First-principles data

formula  symmetry  experimental value  theory  result
chalcopyrite CdGeP₂  I-42d  formation enthalpy = -97.2 kJ/mol  DFT (LDA)  formation energy -0.1 eV per atom
NaInO₂  R-3m  a = 3.235 Å (rhombohedral delafossite, hexagonal setting)  DFT-HSE06  lattice constant a 3.238 Å; lattice constant c 16.391 Å